HSE gives Cs2Ge2Cl3Br3 (Cm) a computed smallest direct gap of 0.725 eV. HSE gives ordered Ge0.2Si0.8 (R3m, no. 160) a computed smallest direct gap of 1.982 eV. In the lab, ZrO2 (monoclinic, P21/c) at ambient pressure shows a smallest direct gap of 5.3 eV (electron energy loss spectroscopy). rSCAN predicts that baddeleyite (ZrO2) (under 7.5 GPa) has a computed smallest direct gap of 4.660 eV. r²SCAN gives TiSiC2 (P3m1, no. 156) (in the ZrSiC2 lattice) a computed smallest direct gap of 1.617 eV. GGA-PBE gives ordered ZnS0.8Te0.2 (I-4m2, no. 119) (biaxial ε∥ = -4.5%, (001) plane) a computed smallest direct gap of 1.102 eV. PBE0@PBE predicts that HfCl4 (P2/c, no. 13) (biaxial ε∥ = +0.75%, (001) plane) has a computed smallest direct gap of 6.268 eV. HSE06@PBE gives Ge4S2SeTe (Pm, no. 6) (biaxial ε∥ = -2%, (001) plane) a computed smallest direct gap of 1.012 eV. Measurements on ZnO (P63mc) find a band gap of 3.3 eV (298 K). r²SCAN predicts that BCT-ZnO has a computed smallest direct gap of 1.139 eV. Measurements on SnO2 (P42/mnm) find a band gap of 3.5 eV (approximate). DFT-LDA predicts that SnO2 (P6_222, no. 180) has a computed smallest direct gap of 1.775 eV. Experiment gives CdTe (F-43m) a band gap of 1.44 eV (298 K). GW (G₀W₀@PBE) gives CdTe a computed smallest direct gap of 1.373 eV. HSE06@PBE gives Si2GeO6 (C222, no. 21) (+1.6% strain applied along the [100] axis) a computed smallest direct gap of 6.641 eV. TPSS predicts that ordered Ga0.875Al0.125As (P-4m2, no. 115) has a computed smallest direct gap of 0.808 eV. GGA-PBE predicts that GeSi2N4 (P21/m) (+3% biaxial strain in the (001) plane, other dimensions held) has a computed smallest direct gap of 3.374 eV. HSE06@PBE predicts that an isolated sheet of InTe has a computed smallest direct gap of 2.126 eV. Experiment gives Sr3NBi (Pm-3m) a band gap of 0.89 eV (powder, diffuse reflectance). HSE gives Sr3NBi (Pm-3m, no. 221) a computed smallest direct gap of 0.895 eV. optB88-vdW predicts that LaYV2O8 (I-4m2) has a computed smallest direct gap of 2.937 eV. HSE06@PBE gives ordered Si0.5Ge0.5 (C2/c, no. 15) (under 1 GPa) a computed smallest direct gap of 1.201 eV. Measurements on InS (Pnnm) find a smallest direct gap of 2.44 eV (single crystal, 300 K, optical measurements). r2SCAN+D3(BJ) predicts that InS (C2/m, no. 12) has a computed smallest direct gap of 1.812 eV. GW (G₀W₀@PBE) predicts that K3As (P6_3/mmc, no. 194) has a computed smallest direct gap of 0.503 eV. PBE0 predicts that delafossite YCuO2 (R-3m) (+1% uniaxial strain along [0001]) has a computed smallest direct gap of 4.994 eV. HSE gives SiBr3 (C2/m) a computed smallest direct gap of 5.126 eV. HSE gives Ca2OsH6 (Fm-3m) a computed smallest direct gap of 4.073 eV. HSE06@PBE gives Cs2SiF6 (Fm-3m, no. 225) a computed smallest direct gap of 9.473 eV. rSCAN predicts that GeCSe4 (Cc, no. 9) (shear strain of +3.38% between the [100] and [010] directions) has a computed smallest direct gap of 1.423 eV.